Task: estimate the HISS result for the (100) surface plane of ordered Mg0.4Zn0.6Se (I-4m2) (d_slab = 8.1 Å).
Answer: calculated band-gap energy 3.59 eV

Q: What does DFT-HSE06 give for ordered InAs0.5Sb0.5 (C2/m)?
A: The calculated band-gap energy is 0.00 eV.
As measured, InAs0.5Sb0.5 (alloy, zinc blende, F-43m) has a band gap of 0.11 eV (film, 5 K, magneto-infrared transmission).

Q: What does DFT-HSE06 give for CdCuCsSeS (C2/m)?
A: The calculated band-gap energy is 2.90 eV.

Q: What does DFT-r2SCAN give for the (110) surface plane of La4SbSe2S (Imma) (d_slab = 15.2 Å)?
A: The calculated band-gap energy is 0.00 eV.

Q: What does rev-vdW-DF2 give for a sheet of In2Sb4Te9 (Cm) (1 layer)?
A: The calculated band-gap energy is 0.53 eV.

Q: What does GW (G₀W₀@HSE06) give for Sn2Ca2TeSeO12 (C2)?
A: The calculated band-gap energy is 5.37 eV.

Task: estimate the HSE03 result for the (110) surface plane of Zn2AgSc (F-43m) (d_slab = 9.0 Å).
Answer: calculated band-gap energy 0.00 eV

Q: What does HSE12 give for the (10-10) surface of Ta2Ni3Ge (P63/mmc) (12.6 Å film)?
A: The calculated band-gap energy is 0.00 eV.

Task: estimate the DFT-PBEsol result for ordered Zr0.75Ti0.25Ni2 (Immm).
Answer: calculated band-gap energy 0.00 eV

Task: estimate the DFT-HSE06 result for Al2AuAg (P-1).
Answer: calculated band-gap energy 0.00 eV

Task: estimate the DFT (LDA) result for Sc3GaN4 (P-43m).
Answer: calculated band-gap energy 2.00 eV

Task: estimate the DFT-HSE06 result for the (001) surface of RuNi5 (Pmmn) (10.0 Å film).
Answer: calculated band-gap energy 0.00 eV

Q: What does DFT-HSE06 give for the (11-20) surface plane of Sr2SbBr (R-3m) (d_slab = 9.5 Å)?
A: The calculated band-gap energy is 1.46 eV.

Q: What does DFT-PBEsol give for the (001) surface plane of wilkmanite (Ni3Se4) (d_slab = 15.8 Å)?
A: The calculated band-gap energy is 0.00 eV.
In the lab, bulk Ni3Se4 (C2/m) shows a band gap of 0 eV (metallic, no gap).

Task: estimate the WC result for the (010) surface plane of TaZrCrC3 (Imm2) (d_slab = 4.5 Å).
Answer: calculated band-gap energy 0.00 eV

Q: What does DFT-r2SCAN give for the (100) surface plane of MnB (Cmcm) (d_slab = 5.8 Å)?
A: The calculated band-gap energy is 0.00 eV.
In experiments on bulk MnB (Pnma), the band gap is 0 eV (a metal, no gap).

Q: What does DFT (LDA) give for Ni4BC (I422)?
A: The calculated band-gap energy is 0.00 eV.

Q: What does DFT-HSE06 give for the (100) surface plane of RbCl3 (P-1) (d_slab = 11.0 Å)?
A: The calculated band-gap energy is 3.90 eV.

Q: What does DFT-r2SCAN give for the (101) surface of scheelite-type CaMoO4 (I41/a) (14.2 Å film)?
A: The calculated band-gap energy is 3.95 eV.
Experiment gives bulk CaMoO4 (I41/a) a band gap of 3.87 eV (powder, optical band gap).

Task: estimate the DFT-HSE06 result for the (110) surface plane of baddeleyite (ZrO2) (d_slab = 7.3 Å).
Answer: calculated band-gap energy 5.42 eV
In experiments on bulk ZrO2 (P21/c), the band gap is 5.5 eV.

Q: What does MS0 give for Ga5Sb3Se3 (Pmm2)?
A: The calculated band-gap energy is 0.31 eV.

Task: estimate the DFT-HSE06 result for the (110) surface plane of RhIr2La4 (C2/m) (d_slab = 12.2 Å).
Answer: calculated band-gap energy 0.00 eV

Q: What does HSEsol give for the (100) surface plane of Bi2MgBa2 (Cmc2_1) (d_slab = 7.5 Å)?
A: The calculated band-gap energy is 0.41 eV.

Task: estimate the DFT-HSE06 result for the (110) surface plane of Hg2CdSe2Te (Cmc2_1) (d_slab = 6.6 Å).
Answer: calculated band-gap energy 1.99 eV

Q: What does DFT-HSE06 give for MnKCl3 (P4/mbm) (remark: not the ground state)?
A: The calculated band-gap energy is 3.93 eV.

Q: What does DFT-HSE06 give for ordered Rb0.5K0.5GaH (Cm)?
A: The calculated band-gap energy is 0.00 eV.

Task: estimate the DFT-r2SCAN result for the (110) surface plane of CuRh3Sc4 (P4/mmm) (d_slab = 9.0 Å).
Answer: calculated band-gap energy 0.00 eV

Q: What does DFT-HSE06 give for Cu4In3Bi (Pmm2)?
A: The calculated band-gap energy is 0.00 eV.

Q: What does DFT-HSE06 give for the (11-20) surface of SrMgPdAg (R3m) (9.2 Å film)?
A: The calculated band-gap energy is 0.00 eV.

Task: estimate the HSE06+D3(BJ) result for ZrTiSnS6 (P1).
Answer: calculated band-gap energy 1.26 eV

Task: estimate the HISS result for LiMgWPd9 (I4/mmm).
Answer: calculated band-gap energy 0.00 eV

Q: What does PBEsol+DMFT give for the (10-10) surface plane of D019 InNi3 (d_slab = 9.1 Å)?
A: The calculated band-gap energy is 0.00 eV.
In the lab, bulk InNi3 (P63/mmc) shows a band gap of 0 eV (a metal, no gap).